| Compound | Space group | System | Functional | Remark | Result | measured |
|---|---|---|---|---|---|---|
| YRhGe | Pnma, #62 | - | r²SCAN | - | calculated band gap 0.00 eV | - |
| SrGa4O7 | C2/c | Ti substituting for Ga (site 1 of 2), 1 in 8 | PBEsol+U | - | net spin moment of the cell 1 μB; largest spin moment on one atom 0.897 μB | - |
| WReSe2S2 | - | atomically thin sheet | LDA | - | density of states within about 0.4 eV of the Fermi level 0.421 states/eV per atom | - |
| NaNiO6I (11-20) | P312, #149 | 7.4-Å-thick slab | GGA-PBEsol | - | surface energy 1.21 J/m² | - |
| HfFeIrGa (110) | F-43m, #216 | 8.7-Å-thick slab | MS0 | doubtful: it includes the strain energy of another functional's geometry | surface energy 2.34 J/m² | - |
| Ba2MgAu6Si | R-3m, #166 | palladium incorporated on the gold sublattice (PdAu), sublattice concentration 1/18 | GGA-PBEsol | - | substitution energy -0.17 eV | - |
| PuOsB2 | Pnma, #62 | tungsten incorporated on the plutonium sublattice (WPu), sublattice concentration 1/8 | rVV10 | - | density of states within about 0.4 eV of the Fermi level 1.142 states/eV per atom; spin polarisation near the Fermi level 69.98 %; net spin moment of the cell 29.78 μB; largest spin moment on one atom 4.055 μB | - |
| Tl2CrF6 (10-11) | P-3m1, #164 | 10.4-Å-thick slab | WC | doubtful: it includes the strain energy of another functional's geometry | surface energy 0.20 J/m² | - |
| Sr2HfS4 (100) | Pbam, #55 | 18.2-Å-thick slab | rev-vdW-DF2 | - | ionization energy 5.39 eV | - |
| Ir3RhSn2 | Pmn21, #31 | - | PET-MAD-S 1.6 (machine-learned potential) | - | shear modulus (Hill average) 78.02 GPa; Young's modulus (Hill average) 208.0 GPa; highest zone-centre vibration of the computed cell 204.8 cm⁻¹; energy of mixing from Rh2Sn and Ir2Sn in the Pnma structure 1.241 meV/atom; Poisson's ratio (Hill average) 0.333; longitudinal speed of sound in a polycrystal 4.413 km/s | - |
| Rb2ThAg2Se4 | C2/m, #12 | - | GGA-PBEsol | - | formation energy -1.11 eV per atom | - |
| Ba3Be3As2PH3 | R3, #146 | - | revTPSS | - | hole mass (harmonic mean over directions) 1.035 m_e; energy of mixing from BaBePH and BaBeAsH in the P3m1 structure -0.237 meV/atom | - |
| ScPdAu4 | - | slab model of the (010) surface, ca. 9 Å thick, in the ordered crystal's own setting, outermost Au sites occupied by Zn | HSE | - | density of states within about 0.2 eV of the Fermi level 0.394 states/eV per atom | - |
| Ba3UAgS6 | R-3c | Zn substituting for Ag, 1 in 4 | MACE-MPA-0 (machine-learned potential) | - | substitution energy 0.09 eV | - |
| CdZn3S3Se | Pma2, #28 | neutral vacant zinc site (VZn) (next to 2 S and 2 Se), relative to the pure elements, supercell of 32 atoms | SevenNet-0 (machine-learned potential) | - | formation energy 2.67 eV | - |
| As2Se3 | P-3m1, #164 | atomically thin sheet, 3-layer | rVV10 | - | electron affinity 5.00 eV | - |
| HfPd2In | P4/mmm, #123 | silver incorporated on the indium sublattice (AgIn), doped with 10% silver, biaxially strained by +1.6% in the ordered crystal's own (001) plane | GGA-PBEsol | - | lattice constant a 3.401 Å; lattice constant c 6.155 Å; mean distance from the doped site to its 14 nearest neighbours 3.055 Å; change in volume per atom -0.901 % | - |
| TiIrZn2 | F-43m, #216 | - | PET-MAD-S 1.6 (machine-learned potential) | - | volume 14.4 Å³ per atom | - |
| MgZnSi2P4 | I-4, #82 | - | SCAN+rVV10 | - | volume 19.6 Å³ per atom | - |
| Zr5Ag | P4/mmm | neutral Zr-on-Ag antisite, 24-atom cell, Ag-rich | r²SCAN | - | formation energy 1.23 eV | - |
| chalcopyrite AgAlS2 | - | iridium incorporated on the silver sublattice (IrAg), sublattice concentration 1/10 | HSE | - | calculated widest gap near the Fermi level 1.742 eV; calculated gap between filled and empty levels 1.742 eV | undoped AgAlS2 (I-42d): band gap 3.13 eV (single crystal, room-temperature gap) |
| LuSb2O4Cl | P4/mmm, #123 | phosphorus incorporated on the oxygen sublattice (PO), sublattice concentration 1/16 | HSE | - | net spin moment of the cell 1 μB; largest spin moment on one atom 0.328 μB | - |
| Ca3Pt6PdB2 | C2/m | Au substituting for Pt, 1 in 18 | optB88-vdW | - | density of states within about 0.4 eV of the Fermi level 0.257 states/eV per atom | - |
| AgNCO | Cmcm, #63 | silicon incorporated on the oxygen sublattice (SiO), 8.33% Si doping | MN15 | doubtful | calculated widest gap near the Fermi level 2.632 eV | undoped AgNCO (Cmcm): optical gap 4.0 eV (optical) |
| Nb3MoN4 | P-6m2, #187 | - | HSE | - | density of states within about 0.4 eV of the Fermi level 0.241 states/eV per atom | - |
| HgGa2Po4 (101) | I-42m, #121 | 5.5-Å-thick slab | GGA-PBEsol | - | ionization energy 4.93 eV | - |
| Nb2MoCu | P4/mmm, #123 | neutral molybdenum on the niobium site (MoNb), relative to the pure elements, supercell of 32 atoms | r²SCAN | - | formation energy 0.45 eV | - |
| Ti2NbC | - | slab model of the (100) surface, thickness ≈ 10 Å, indices referred to the ordered cell | HSE12s | - | calculated band gap 0.00 eV | - |
| GeSi3C3Sn (010) | Amm2, #38 | 17.2-Å-thick slab | HSE | doubtful | density of states within about 0.2 eV of the Fermi level 0.192 states/eV per atom | - |
| Zr2N2AtI | C2/c, #15 | - | HSE06+D3 | - | density 6.026 g/cm³; mean distance to the nearest neighbour 2.426 Å; lattice constant a 7.494 Å; lattice constant b 19.67 Å; lattice constant c 5.548 Å; β of the conventional cell 132.5 ° | - |
| Rb2NaHgF6 | I4/m, #87 | - | r²SCAN | - | volume 16.9 Å³ per atom | - |
| CdAlCl4 | P-1, #2 | atomically thin sheet, 2-layer | r2SCAN+rVV10 | - | calculated smallest direct gap 3.626 eV | - |